Task: estimate the PBEsol result for P(Si) (site 9 of 9) in GeSi9 (R3m) (x_P = 3.7%).
Answer: lattice parameter a 3.857 Å, unit-cell edge length c 46.89 Å, mean distance between the dopant and its 4 nearest neighbours 2.366 Å and ΔV/V (per-atom volumes) -0.710 %

Task: estimate the PBE result for P substituting for C in HfTiCSi (Pmc21) (1 in 8).
Answer: lattice parameter a 3.387 Å, unit-cell parameter b 4.824 Å, unit-cell edge length c 6.644 Å, mean distance between the dopant and its 2 nearest neighbours 2.320 Å and ΔV/V (per-atom volumes) 2.450 %

Q: What does r2SCAN give for PbSiGe2 (Pmn21)?
A: The lattice parameter a is 4.147 Å, the unit-cell parameter b is 8.420 Å and the unit-cell edge length c is 5.951 Å.

Task: estimate the PBEsol result for Pb(In) in Sc2InN3 (scandium indium nitride) (P-3m1) (substitution level 1/6).
Answer: lattice parameter a 3.226 Å, unit-cell edge length c 15.65 Å, mean distance between the dopant and its 6 nearest neighbours 2.329 Å and ΔV/V (per-atom volumes) 0.840 %

Q: What does PBE give for CaMnSi (calcium manganese silicide) (P4/nmm)?
A: The lattice parameter a is 3.937 Å, the unit-cell edge length c is 7.745 Å, the mass per unit volume is 3.405 g cm⁻³, the avg. NN distance r_NN is 2.600 Å and the minimum nearest-neighbour distance is 2.393 Å.
Experiment gives it a = 4.172, c = 7.121 Å (powder, neutron diffraction at low temperature).

Task: estimate the r²SCAN+D3(BJ) result for Cl(S) (site 2 of 3) in TiZrS3Se (P3m1) (substitution level 1/12).
Answer: lattice parameter a 3.561 Å, unit-cell edge length c 11.71 Å, mean distance between the dopant and its 3 nearest neighbours 2.640 Å and ΔV/V (per-atom volumes) -0.416 %

Task: estimate the PBE result for fluorite-type CuAl2.
Answer: lattice parameter a 5.786 Å, mass per unit volume 4.029 g cm⁻³, avg. NN distance r_NN 2.505 Å and minimum nearest-neighbour distance 2.505 Å
When CuAl2 (θ, I4/mcm) is measured, the density is 4.27 g/cm³.

Q: What does LDA give for NaLiNb2O6 (sodium lithium niobium oxide) (R3)?
A: The lattice parameter a is 5.264 Å, the unit-cell edge length c is 13.68 Å, the mass per unit volume is 4.731 g cm⁻³, the avg. NN distance r_NN is 1.945 Å and the mean nearest-neighbour (NN) distance of niobium for a coordination number of 6 is 1.982 Å.